Simulation summary

According to DFT-HSE06, In6PSb5 (C222) (at 2 GPa) has an average volume per atom of 32.1 A^3/atom.

At the DFT-HSE06 level, trigonal MgLaNi$_2$As$_2$ (P-3m1, no. 164) shows an average volume per atom of 17.2 A^3/atom.

According to DFT-HSE06, orthorhombic ordered Al$_{0.5}$In$_{0.25}$Ga$_{0.25}$N (Amm2, no. 38) has an average volume per atom of 11.8 A^3/atom.

According to DFT-r2SCAN, half-Heusler HfPtGe (F-43m) (+3.6% uniaxial strain along [001]) has an average volume per atom of 19.5 A^3/atom.

According to PET-OMat-S (machine-learned potential), tetragonal WRu$_2$Zn (P4/mmm, no. 123) has an average volume per atom of 14.4 A^3/atom.

At the DFT-HSE06 level, monoclinic ordered Mo$_{0.25}$W$_{0.75}$O$_3$ (Pm, no. 6) (+1.6% biaxial strain parallel to (001)) shows an average volume per atom of 14.2 A^3/atom.

At the DFT-HSE06 level, hexagonal Pt$_2$B (P6$_3$/mmc, no. 194) (+2.25% biaxial strain parallel to (0001)) shows an average volume per atom of 13.0 A^3/atom.

At the r²SCAN+D3(BJ)-ATM level, Cs2Rb2OIBr (I4mm) shows an average volume per atom of 40.4 A^3/atom.

At the MS-PBEl level, orthorhombic Ti$_2$Pb (Cmcm, no. 63) shows an average volume per atom of 19.1 A^3/atom.

At the PET-OMAD-S (machine-learned potential) level, tetragonal ScSi$_2$TaO$_8$ (I-4m2, no. 119) shows an average volume per atom of 10.4 A^3/atom.

At the DFT-r2SCAN level, orthorhombic TaNb$_5$AsSb$_5$ (Imm2, no. 44) shows an average volume per atom of 20.7 A^3/atom.

According to SCAN+rVV10, cubic ZnCuSi (F-43m, no. 216) has an average volume per atom of 14.6 A^3/atom.

According to DFT-r2SCAN, CsKSeF6 (P312) has an average volume per atom of 22.6 A^3/atom.

At the DFT (LDA) level, YPd3P (I4mm) shows an average volume per atom of 16.4 A^3/atom.

At the PET-OMat-S (machine-learned potential) level, tetragonal ordered PbS$_{0.2}$Se$_{0.6}$Te$_{0.2}$ (I4mm, no. 107) (-0.75% [001] uniaxial strain) shows an average volume per atom of 30.7 A^3/atom.

At the vdW-DF-cx level, orthorhombic Ag$_3$Sb (Pmmn, no. 59) shows an average volume per atom of 19.2 A^3/atom. In experiments on it, the volume is 19.03 Å³/atom (diffraction).

At the DFT-r2SCAN level, tetragonal AgZnVO$_4$ (I-4, no. 82) (-0.8% biaxial strain parallel to (100)) shows an average volume per atom of 15.2 A^3/atom.

At the MACE-MPA-0 (machine-learned potential) level, trigonal Sc$_2$Se (P-3m1, no. 164) shows an average volume per atom of 22.9 A^3/atom.

At the optB86b-vdW level, tetragonal WPd$_3$ (I4/mmm, no. 139) (5 GPa) shows an average volume per atom of 14.5 A^3/atom.

At the PBEsol+D3 level, trigonal Hg$_5$MgS$_4$Te$_2$ (P3m1, no. 156) shows an average volume per atom of 27.1 A^3/atom.

At the HISS level, orthorhombic ordered Sr$_2$Si$_{0.5}$Ge$_{0.5}$O$_4$ (F222, no. 22) shows an average volume per atom of 15.4 A^3/atom.

At the SevenNet-0+D3(BJ) (machine-learned potential) level, CaTiF6 (Fm-3m) shows an average volume per atom of 17.8 A^3/atom. Experiment gives CaTiF6 (R-3m) a volume of 16.99 Å³/atom (diffraction).

According to vdW-DF2, rhombohedral Ca$_2$HgI$_4$ (R-3m, no. 166) has an average volume per atom of 45.2 A^3/atom.

According to rVV10, Hf2TaS2Se4 (P3m1) has an average volume per atom of 23.7 A^3/atom.